Simulation summary

Compound & Space group & Functional & Result & lab value \\
\hline
In4Hf3O12 & #146 & r2SCAN & magnetic moment per atom 0.0 μB per atom & - \\
Zr2Cr3B14 & #187 & r2SCAN & maximum local magnetic moment 1.04 μB; μ_0M_s 0.00 T; absolute DOS spin polarization at EF 0.0 %; ferromagnetic stabilization energy relative to the lowest competing magnetic order -40 meV per magnetic atom & - \\
SrF2 & #136 & HSE06 & computed band-gap energy 8.4 eV & - \\
YTiSi & #62 & PBE & V/N 21 Å³ per atom & - \\
DyBi2 & #64 & r2SCAN & mass density 10.62 g/cm^3; decomposition energy ΔEd (compound minus competing phases) 96 meV atom⁻¹; density of states at the Fermi level 0.32 per eV per atom & - \\
HfCoB4 & #65 & r2SCAN & V/N 9 Å³ per atom & - \\
LaNiGa2 & Cmmm & r2SCAN+rVV10 & formation energy -0.7 eV atom⁻¹ & - \\
Sn2P2Se6 & #7 & r2SCAN+rVV10 & V/N 26 Å³ per atom & Sn2P2Se6 (P21/c): volume 25.23 Å³/atom (diffraction) \\
Ni2PdO3 & #164 & r2SCAN & V/N 10 Å³ per atom & - \\
K2Zr2S5 & #12 & HSE06 & computed Eg^dir 2.00 eV & - \\
NaLiBeF4 & P-3m1 & r2SCAN & V/N 10 Å³ per atom & - \\
CsRu(PO4)2 & #147 & r2SCANh & magnetic moment per atom 0.0 μB per atom & - \\
Fe2VS4 & #7 & r2SCAN+rVV10 & maximum spin polarization of the current over all directions 0.0 %; max. AM spin splitting 0.00 eV; avg. altermagnetic splitting ΔE_avg 0.000 eV; altermagnetic (AM) stabilisation energy ΔE = min(E_non-AM) − min(EAM) -21.6 meV per magnetic atom & - \\
Hg2TeSe & R3m & r2SCAN+rVV10 & V/N 32 Å³ per atom & - \\
As2Se2S & #4 & HSE06+D3 & magnetic moment per atom 0.0 μB per atom & - \\
LiFeScS3 & #36 & r2SCAN+rVV10 & maximum local magnetic moment 3.18 μB; μ_0M_s 0.00 T; ferromagnetic stabilization energy relative to the lowest competing magnetic order -57 meV per magnetic atom & - \\